## ZrLiSb (P4/nmm, tetragonal)
r2SCAN results
atomic volume: 24.2 Å³/atom

## Mg2SiO4 (R-3)
a hybrid's calculation of manganese's light (HSE06 ΔSCF on r²SCAN+U's structure, scaled to measurement) results
Mn²⁺ photoluminescence (PL) energy: 2.364 eV

## stannite Cu2HgSnSe4 (I-42m)
r2SCAN results
shear modulus: 22 GPa
elastic modulus: 58 GPa

## Co24Fe7Nb (Pm-3m, cubic)
r2SCAN results
atomic volume: 11.2 Å³/atom

## ZnTa8 (3 0 1) surface (I4/mmm, tetragonal)
r²SCAN+rVV10 results
surface energy σ: 2.83 J m⁻²

## Bi16Al31MoSb16 (C2, monoclinic)
r²SCAN+rVV10 results
net magnetic moment μ: 0.05 μB/atom

## Sc3Se3S (I4132, cubic)
r2SCAN results
E_f: -2.00 eV atom⁻¹

## Sn2Ba3 (R-3, rhombohedral)
r²SCAN+rVV10 results
E_f: -0.75 eV atom⁻¹

## MnAs2O6 (P-31m, trigonal)
HSE06 results
computed lowest direct bandgap: 3.72 eV
computed E_g (with SOC): 3.61 eV

## Ti4SrBa3O12 (0 0 1) surface (I4mm, tetragonal)
r2SCAN results
surface energy σ: 1.12 J m⁻²

## ScNiSi (Pnma), rich: Si
r2SCAN results
surface energy of the most stable facet and termination in the Si-rich limit: 1.50 J m⁻²

## Sc2Sr3O6 (I4/mmm, tetragonal)
HSE06 results
computed band gap E_g: 4.06 eV

## CuLa3SiS7 (P63, hexagonal)
r2SCAN results
atomic volume: 22.6 Å³/atom

## ScHfAlSi2 (Imm2)
r2SCAN results
atomic volume: 16.9 Å³/atom

## CoMg (1 1 1) surface (Fd-3m, cubic)
r2SCAN results
work function φ: 3.40 eV

## Ga7Ag8BSe8S8 (P1, triclinic)
r²SCANh results
atomic volume: 22.3 Å³/atom

## TbZn3P3 (P63/mmc)
r2SCAN results
formation energy E_f of the most favorable swap defect between two different elements: 2.09 eV

## Cu16Al16TeSe16S15 (C2), (100) surface
r2SCAN results
surface energy σ: 0.66 J m⁻²

## V7IrCu16Cs8Se32 (P1, triclinic)
r²SCAN+rVV10 results
net magnetic moment μ: 0.00 μB/atom

## Ga2GeS (I-42d)
r2SCAN results
ε_∞ (r2SCAN): 11.11

## sulvanite-type TaCu3S4
DD-r²SCANH with spin-orbit coupling results
computed band gap E_g: 3.20 eV
lab value: band gap 2.75 eV (powder, optical measurement)

## bcc SF6 (Im-3m)
r2SCAN results
net magnetic moment μ: 0.00 μB/atom

## Sr2MgWO6 (Fm-3m), (111) surface
r2SCAN results
surface energy σ: 1.46 J m⁻²

## ZrGe2O6 (10-11) surface (P-31m, trigonal)
r2SCAN results
E_vac − E_VBM: 7.38 eV

## BaGaGe (P63/mmc)
r2SCAN results
shear modulus: 37 GPa
elastic modulus: 87 GPa

## MgCu2GeSe4 (I-42m, tetragonal)
an optimally tuned hybrid (PBE-based) results
tuned short-range exact-exchange mixing parameter: 26.8 %
spread of the Wannier function used for tuning: 0.71 Å²

## Tl2Se5 (C2/m, monoclinic)
r²SCAN+rVV10 results
E_f: -0.19 eV atom⁻¹

## Al2SbP (I-42d, tetragonal)
r2SCAN results
effective static dielectric constant seen by a point charge: 10.9

## G-phase Ni16Sc6Ge7
r2SCAN results
transport spin polarisation P_t (negative for minority spin): 5 %
minimum directional plasma frequency: 2.84 eV
max. eigenvalue of the ω_p tensor: 2.84 eV
resistivity–MFP product: 17.2 10⁻¹⁶ Ω m²
best-axis resistivity scaling figure of merit ρ_0 × λ: 17.2 10⁻¹⁶ Ω m²
ρλ figure of merit along the least favorable axis: 17.2 10⁻¹⁶ Ω m²

## N8S15TeAs8F48 (Cm, monoclinic)
rev-vdW-DF2 results
computed band gap E_g: 1.37 eV

## AlB2-type NbB2
LDA results
computed band gap E_g: 0.00 eV
lab value: band gap 0 eV (a metal, no gap)

## Ga2Ir (Fm-3m, cubic)
r2SCAN results
atomic volume: 16.9 Å³/atom
lab value: Ga2Ir (Cmcm): volume 15.32 Å³/atom (diffraction)